DFT results

According to HSE06 hybrid DFT, Ba2RuInO6 (Fm-3m) (+1.5% biaxial strain in the (111) plane, other dimensions held) (remark: not the ground state) has a largest spin moment on one atom of 1.847 μB, an energy relative to the unstrained cell of 6.876 meV/atom and a mean in-plane stress, positive in tension of 5.159 GPa.
At the MS2 level, tetragonal Na2RbCsS2 (P4mm) shows a volume of 29.0 Å³/atom.
Measurements on unstrained MoO3 (P21/c) find a volume of 13.18 Å³/atom (diffraction). According to r2SCAN meta-GGA, β′-MoO3 (P21/c) ((001) in-plane biaxial strain of -1%) has a volume of 13.2 Å³/atom.
At the B3PW91 level, tetragonal WLiRbO4 (I-4) (at the lattice parameters of CsLiWO4) shows a computed smallest direct gap of 6.554 eV.
Experiment gives unstrained Mg2Si (Fm-3m) a highest zone-centre phonon of 267 cm⁻¹ (at 300 K). According to WC, cubic Mg2Si (Fm-3m) (ε_[001] = +1.2%, uniaxial) (remark: without LO-TO splitting) has a top optical phonon of 275 cm-1.
At the DFT (PBEsol) level, orthorhombic Pb2Hf (Cmcm) shows an elastic Debye temperature of 170.0 K.
At the B3LYP+SOC level, orthorhombic WSnCu6Se4S4 (Imm2) shows an energy of mixing from Cu6SnWSe8 and Cu6SnWS8 in the F-43m structure of 3.173 meV/atom.
According to HSE06 hybrid DFT, tetragonal ZrScTe (P4/nmm) (remark: doubtful: it includes the strain energy of another functional's geometry) has an energy of formation of -0.85 eV/atom.
According to DFT (PBEsol), PbZn4SSe4 (I-4m2) has a volume of 24.3 Å³/atom.
According to DFT (PBEsol), tetragonal Cu4NiRh2 (I4/mmm) has a volume of 13.3 Å³/atom.
At the rVV10 level, rhombohedral ZrCu2Cl6 (R-3) shows a volume of 23.2 Å³/atom.
At the DFT (PBEsol) level, tetragonal ordered In0.75Ga0.25P (P-4m2) shows a volume of 24.0 Å³/atom.